First-principles data

At the rev-vdW-DF2 level, aluminum monoselenide (AlSe) (space group No. 186) shows an average volume per atom of 25.1 Å³/atom.
According to r2SCANh, CaMg2CdTe4 (calcium magnesium cadmium telluride) (space group No. 139) has an average volume per atom of 28.5 Å³/atom.
At the PBEsol level, a (110)-oriented slab of intermetallic PtHg (~8 Å thick, outermost Hg replaced by Ag) shows an average DOS within approximately ±0.2 eV of the Fermi level of 0.481 states/eV per atom.
At the optB86b-vdW level, intermetallic Mg2Sc2Pd5Pt7 (space group No. 121) shows an average DOS within approximately ±0.4 eV of the Fermi level of 0.802 states/eV per atom.
According to r2SCAN, the (100) surface of GdCoSi3 (space group I4mm) (6.0 Å film) has a γ_surf of 1.39 J/m^2.
According to WC, Hf substituting for Nb in NbPtSi (space group Pnma) (1 in 8) (remark: doubtful: it includes the strain energy of another functional's geometry) has a ΔE_sub of -0.96 eV.
When undoped CuGaO2 (R-3m) is measured, the band gap is 2.55 eV (powder, optical absorption). At the HSE06 level, an Al atom occupying a Ga lattice site in delafossite copper gallium oxide (space group No. 166) (with 14.3% aluminum) shows a calculated max. energy gap near E_F of 2.593 eV and a calculated HOMO-LUMO gap of 2.593 eV.
At the PBEsol level, a neutral Se monovacancy (next to 3 Cu and 1 Ti) in Cu6TiGeSe8 (space group No. 119) (supercell size: 32 atoms) shows an average DOS within approximately ±0.4 eV of the Fermi level of 0.432 states/eV per atom.
At the PET-OMat-S (machine-learned potential) level, intermetallic TaW2 (space group No. 12) shows an average volume per atom of 16.8 Å³/atom.
At the vdW-DF2 level, a Cu atom occupying an Ag lattice site (9-fold site) in intermetallic CaAg4Al6 (space group No. 187) (1 in every 12 substituted) shows a ΔE_sub of -0.69 eV.
According to optB88-vdW, CsCl-type AlOs (1 1 0) (10.6 Å thick film) has a γ_surf of 2.54 J/m^2.
According to r2SCAN, intermetallic Fe2Pt9Au (space group No. 123) has a lattice parameter a of 3.909 Å and a cell length c of 11.82 Å.
At the SevenNet-l3i5 (machine-learned potential) level, neutral antisite In on the Ca sublattice in Ca6InO8 (calcium indium oxide) (space group No. 225) (30-atom simulation cell, with respect to the elemental phases) shows a defect formation enthalpy ΔH_f of 1.18 eV.
According to HSE06, Mg3ZnN (magnesium zinc nitride) (space group No. 221) has a maximum phonon frequency at Γ (simulation cell) of 493.5 1/cm, a Poisson's ratio (Hill) of 0.226, a longitudinal sound velocity v_l (polycrystalline) of 6.620 km s⁻¹, a S-wave velocity of the polycrystalline material of 3.940 km s⁻¹ and a Debye temperature Θ_D from the average sound velocity of 520.3 K.
According to PBEsol, intermetallic Ti2ZnGa3 (space group No. 10) has an average DOS within approximately ±0.4 eV of the Fermi level of 0.442 states/eV per atom.
According to OFR2, intermetallic CdZr3 (space group No. 69) has an average DOS within approximately ±0.4 eV of the Fermi level of 0.958 states/eV per atom.
According to PBEsol, a (10-10)-oriented surface of Li2IrSi3 (lithium iridium silicide) (space group No. 194) (8.6 Å thick film) has a γ_surf of 1.08 J/m^2.
At the HSE12s level, a (010)-oriented slab of Hf4O (hafnium oxide) (~14 Å thick, outermost Hf replaced by Ti) shows a calculated electronic band gap of 0.00 eV.
At the SevenNet-0 (machine-learned potential) level, neutral interstitial Ar in Rb2ZrBr6 (rubidium zirconium bromide) (space group No. 87) (36-atom simulation cell, with respect to the elemental phases) shows a defect formation enthalpy ΔH_f of 0.21 eV.
At the r2SCAN+SOC level, Zn4CdSeTe4 (space group No. 160) shows an electron effective mass of 0.12 mₑ.
At the PBEsol level, a neutral In monovacancy in Mg2CuInSe4 (magnesium copper indium selenide) (space group No. 8) (32-atom simulation cell, with respect to the elemental phases) shows a defect formation enthalpy ΔH_f of 2.94 eV.
At the PBEsol level, Ag2IrF6 (silver iridium fluoride) (space group No. 162) shows an average DOS within approximately ±0.4 eV of the Fermi level of 0.616 states/eV per atom, a spin polarization around the Fermi energy of -46.61 % and a largest local spin magnetic moment μ_spin of 0.522 Bohr magnetons.
At the r2SCAN level, a neutral Cu monovacancy (site 3 of 4) in intermetallic IrCu7 (space group No. 123) (32-atom simulation cell, Cu-rich chemical potentials) shows a defect formation enthalpy ΔH_f of 1.47 eV.
At the r2SCAN level, Ag3Ge (silver germanide) (space group No. 194) shows an average DOS within approximately ±0.4 eV of the Fermi level of 0.266 states/eV per atom.
At the HSE06 level, Cs5H4Br (space group No. 12) shows a calculated electronic band gap of 3.85 eV.
According to PBEsol, AuFrI2Cl (1 0 0) (space group No. 139) (12.2 Å thick film) has a γ_surf of 0.14 J/m^2.
According to HSE06, MgPbSnSe3 (magnesium lead tin selenide) (space group No. 156) has a formation energy from the elements of -0.76 eV atom⁻¹.
Experiment gives undoped Ca3V2O8 (R3c) a band gap of 3.55 eV (powder, UV-vis diffuse reflectance). According to HSE06, a Sb atom occupying a vanadium lattice site in calcium orthovanadate (Ca3V2O8) (space group No. 12) (1 in every 8 substituted) has a calculated max. energy gap near E_F of 5.168 eV and a calculated HOMO-LUMO gap of 5.168 eV.
At the PBEsol level, HgAg2GeSe2Te2 (1 1 0) (space group No. 42) (15.3 Å thick film) shows a conduction band minimum below the vacuum level of 4.50 eV.
According to r2SCAN, Mg substituting for Ca (next to 12 Au and 2 Ca) in Ca2Au3Bi (space group P6/mmm) (1 in 12) (remark: doubtful) has an average DOS within approximately ±0.4 eV of the Fermi level of 0.342 states/eV per atom.
At the HSE06 level, the (10-10) surface of Ti2Al (space group P63/mmc) (7.8 Å film) shows a work function of 4.00 eV.
According to HSE06, SnHgS2 (tin mercury sulfide) (space group No. 2) has an average DOS within approximately ±0.2 eV of the Fermi level of 0.262 states/eV per atom.